Simulation summary

DFT-r2SCAN predicts that Pt₄ThGe₁₂ in Im3̄ has an average volume per atom of 18.9 Å³ per atom.
r²SCAN+D4 gives NbCO₄ in Cmmm an average volume per atom of 15.2 Å³ per atom.
DFT-HSE06 gives AuSiP in R-3m an average volume per atom of 20.4 Å³ per atom.
DFT-r2SCAN gives SrHF₃ in P4/nmm an average volume per atom of 13.7 Å³ per atom.
DFT-r2SCAN predicts that KTeOF₃ in P4₂/n has an average volume per atom of 16.7 Å³ per atom. Measurements on it find a volume of 16.71 Å³/atom (diffraction).
DFT-PBEsol predicts that Ta₃Ba₄LiO₁₂ in R3m has an average volume per atom of 13.7 Å³ per atom. Experiment gives Ta3Ba4LiO12 (P63mc) a volume of 13.91 Å³/atom (diffraction).
rev-vdW-DF2 predicts that ThSbTe in P4/nmm has an average volume per atom of 29.8 Å³ per atom.
DFT-r2SCAN gives Nd2Ti2O7 in I-42d an average volume per atom of 12.5 Å³ per atom. In the lab, Nd2Ti2O7 (P21) shows a volume of 12.25 Å³/atom (diffraction).
DFT-HSE06 gives calcium nitride hydride (Ca₂NH) in Fd3̄m an average volume per atom of 16.0 Å³ per atom. In experiments on Ca2NH (Fd-3m), the volume is 16.28 Å³/atom (293 K, diffraction).
DFT-r2SCAN predicts that Rh2ZrGa in Fm-3m has an average volume per atom of 15.6 Å³ per atom.
DFT-r2SCAN gives NaPd in R-3m an average volume per atom of 19.8 Å³ per atom.
DFT-PBEsol gives Al₂Be₂S₅ in C2 an average volume per atom of 17.9 Å³ per atom.
r²SCAN+rVV10 predicts that rubidium silver bismuth chloride (Rb₂AgBiCl₆) in Fm3̄m has an average volume per atom of 30.2 Å³ per atom.
DFT-PBEsol gives Re₃Zr₃Si₂B in P6̄2m an average volume per atom of 14.9 Å³ per atom.
DFT-r2SCAN predicts that Ti6AlC2H in R3m has an average volume per atom of 13.2 Å³ per atom.
DFT-r2SCAN predicts that NbPbSe₂ in P6̄m2 has an average volume per atom of 24.6 Å³ per atom.